Computed values

[GGA-PBEsol] Fe₂Ir₂Pd₃ [R3m], constrained to the Fe₂Co₂Pd₃ lattice: net spin moment = 0.74 μB/atom
[GGA-PBEsol] Co₂Pt₃Ni₃ [Cm]: net spin moment = 0.81 μB/atom
[r²SCAN] Ca₂NiN₂ [I4/mmm], [001], [110] shear strain component = +1.2%: net spin moment = 0.00 μB/atom
[PBEsol+SOC] EuCo4P3 [P4/mmm]: net spin moment = 0.85 μB/atom
[revTPSS] Cu2CoTiSe4 [I-42m]: net spin moment = 0.38 μB/atom
[GGA-PBEsol] ScCo₂Sn [P4/mmm], P4/mmm chemical order, 67% hetero-pairs: net spin moment = 0.20 μB/atom; vs experiment: ScCo2Sn (Fm-3m): saturation moment per atom = 0.255 μB (at 4.2 or 5 K)
[HSE] Ba₂FeF₆ [I4/mmm]: net spin moment = 0.44 μB/atom
[LDA] L12 PtNi₃ [Pm3̄m], biaxial ε∥ = -1%, (111) plane (remark: doubtful): net spin moment = 0.53 μB/atom; vs experiment: unstrained PtNi3 (Cu3Au type (L1_2), ordered, Pm-3m): saturation moment per atom = 0.38 μB (annealed, ordered; extrapolated to 0 K)
[r²SCAN] Y₃Mn₃Zn₂N₂ [R3̄m]: net spin moment = 1.07 μB/atom
[vdW-DF-cx] TiVPtTe6 [Cm]: net spin moment = 0.20 μB/atom
[GGA-PBEsol] Co₄PtPd₄ [I4/mmm]: net spin moment = 0.97 μB/atom
[r²SCAN] Co₂Ni₉As [P4/mmm]: net spin moment = 0.77 μB/atom
[PBEsol+SOC] TaCrIr₆ [P4/mmm]: net spin moment = 0.15 μB/atom
[PBEsol+SOC] MnFe [Pm-3m]: net spin moment = 1.52 μB/atom
[GGA-PBEsol] NpF3 [P63/m]: net spin moment = 1.00 μB/atom
[LDA] Hf₃Zr₂MnGaSb₂ [Amm2], FM spin arrangement: net spin moment = 0.36 μB/atom
[r2SCAN+rVV10] L12 CrPd₃, biaxial ε∥ = +0.8%, (001) plane: net spin moment = 0.00 μB/atom
[MS-PBEl] Heusler MnCo₂Si [Fm3̄m], biaxial ε∥ = -2%, (111) plane: net spin moment = 1.25 μB/atom; vs experiment: unstrained MnCo2Si (Fm-3m): saturation moment per atom = 1.235 μB (polycrystal, 4.2 K, magnetisation at 70 kOe)
[LDA+SOC] NpAl₃ [Pm3̄m], uniaxially strained by +4.5% along [110], zero transverse strain (remark: not the ground state): net spin moment = 0.81 μB/atom
[r²SCAN] FeMnPt3Ni [P4mm] (remark: not the ground state): net spin moment = 1.49 μB/atom
[HSE] NbMnAs [P-62m] (remark: not the ground state): net spin moment = 1.24 μB/atom
[PBEsol+SOC] Sm₂O₂Se [P3̄m1]: net spin moment = 1.99 μB/atom
[LDA] W2V2SSe7 [P3m1]: net spin moment = 0.09 μB/atom
[GGA-PBEsol] CrSe [I-4m2]: net spin moment = 0.00 μB/atom